Computed values

hybrid DFT (HSE06) predicts that monoclinic TiSn$_3$S$_6$Se$_2$ in C2 has a calculated max. energy gap near E$_F$ of 0.967 eV and a calculated E$_{LUMO}$ − E$_{HOMO}$ of 0.967 eV.

BEEF-vdW predicts that the (100) facet of orthorhombic TaCo$_2$B$_4$ (tantalum cobalt boride) in Immm (7.6 Å thick film) has a density of states within about 0.2 eV of the Fermi energy of 0.497 states/eV per atom.

vdW-DF-cx gives Al at the Pt position ($\mathrm{Al_{Pt}}$) in tetragonal Ba-Pt-Pd compound Ba$_4$PtPd$_2$ in I-42d (1 out of 4) (remark: doubtful: it includes the strain energy of another functional's geometry) a substitution energy of 1.77 eV.

MS0 gives Ge2Te3 in P-31m a density of states within about 0.2 eV of the Fermi energy of 0.381 states/eV per atom.

r2SCAN+D3(BJ) gives triclinic TiN$_3$Cl$_3$ in P-1 (remark: doubtful) a lattice parameter b of 6.618 Å.

hybrid DFT (HSE06) predicts that Ti at the Sn position ($\mathrm{Ti_{Sn}}$) in monoclinic BaLa$_2$SnO$_6$ (barium lanthanum tin oxide) in P2$_1$/c (1 out of 4) has a calculated max. energy gap near E$_F$ of 4.909 eV and a calculated E$_{LUMO}$ − E$_{HOMO}$ of 4.909 eV.

DFT-LDA gives the wurtzite lithium bromide (10-10) surface in P6$_3$mc (3.6 Å thick film) a calculated band gap E$_g$ of 5.22 eV. When bulk LiBr (Fm-3m) is measured, the optical gap is 7.2 eV (lowest absorption peak).

DFT (r2SCAN) gives rhombohedral HgZn$_5$Te$_6$ (mercury zinc telluride) in R3 a calculated max. energy gap near E$_F$ of 1.318 eV and a calculated E$_{LUMO}$ − E$_{HOMO}$ of 1.318 eV.

EAM (force field) gives WPt5Cu4 in P4/mmm a second-order elastic constant C$_{44}$ of 79.73 GPa, a Poisson's ratio ν$_H$ in the Hill approximation of 0.376, a longitudinal wave velocity of the polycrystalline aggregate of 3.909 km s⁻¹, a transverse wave speed c$_T$ in a polycrystalline solid of 1.743 km s⁻¹ and an elastic-constant Debye temperature T$_D$ of 245.5 K.

hybrid DFT (HSE06) gives the (101) facet of tetragonal Sr$_4$SnP (strontium tin phosphide) in P4/mmm (4.4 Å thick film) a workfunction of 2.16 eV.

DFT (r2SCAN) gives the tetragonal LaAgOSe (100) surface in P4/nmm (10.2 Å thick film) an electron affinity of 2.60 eV.

DFT-LDA gives rhombohedral HfZrTaSe$_6$ (hafnium zirconium tantalum selenide) in R3 a density of states within about 0.4 eV of the Fermi energy of 0.399 states/eV per atom.

HSE12s gives the tetragonal Ta-Au-Al compound TaAuAl (001) surface in P4/nmm (8.7 Å thick film) a calculated band gap E$_g$ of 0.00 eV.

DFT-LDA gives monoclinic Cd$_5$S$_3$Se$_2$ in C2 a calculated max. energy gap near E$_F$ of 0.531 eV and a calculated E$_{LUMO}$ − E$_{HOMO}$ of 0.531 eV.

r2SCAN+D3(BJ) predicts that Zr at the Nb position ($\mathrm{Zr_{Nb}}$) (4-fold site) in orthorhombic sodium triniobate in Pmmn (1 out of 12) has a substitution energy of 0.76 eV.

AM05 predicts that Cd at the Al position ($\mathrm{Cd_{Al}}$) in tetragonal Ta-Cu-Al compound TaCu$_2$Al in P4mm (1 out of 8) has a density of states within about 0.4 eV of the Fermi energy of 0.422 states/eV per atom.

rVV10 predicts that Si at the Sb position ($\mathrm{Si_{Sb}}$) (next to 6 Te) in monoclinic Sb$_4$S$_3$SeTe$_2$ in Cm (1 out of 12) has a length of lattice vector a of 7.156 Å, a lattice parameter b of 4.075 Å, a c of 19.41 Å, an average distance from the dopant site to its 6 nearest neighbors of 2.961 Å and a per-atom volume change ΔV/V$_0$ of -1.027 %.

MACE-MPA-0 (machine-learned potential) predicts that Ag at the Zn position ($\mathrm{Ag_{Zn}}$) in hexagonal BaYZn$_2$Ge$_2$ (barium yttrium zinc germanide) in P6$_3$/mmc (1 out of 12) has a substitution energy of 0.03 eV.

PET-MAD-S 1.6 (machine-learned potential) gives tetragonal InGe$_3$ (indium germanide) in I4/mmm (remark: doubtful: the cell and its end members may not have kept one structure) a ΔH$_{mix}$ from the I4/mmm end members In and Ge of 28.05 meV/atom.

DFT (r2SCAN) predicts that SnSi2N4 in Pm has a cell volume per atom of 12.2 Å^3/atom.

DFT (PBEsol) gives the B2 HfRu (110) surface in Pm-3m (9.1 Å thick film) a workfunction of 4.49 eV.

r2SCAN+SOC predicts that the (10-10) surface of ZrPo in P63/mmc (6.5 Å film) has a workfunction of 3.58 eV.

DFT (PBEsol) predicts that tetragonal UFe2P2 in P4/nmm, No. 129 has a length of lattice vector a of 3.862 Å and a c of 8.814 Å.

PET-MAD-S 1.6 (machine-learned potential) gives a neutral Pt-on-Bi antisite ($\mathrm{Pt_{Bi}}$) (site 1 of 2) in tetragonal Sr-Pt-Bi compound Sr$_8$PtBi$_5$ in I-4 (28-atom simulation cell, with respect to the elemental phases) a formation enthalpy of 0.92 eV.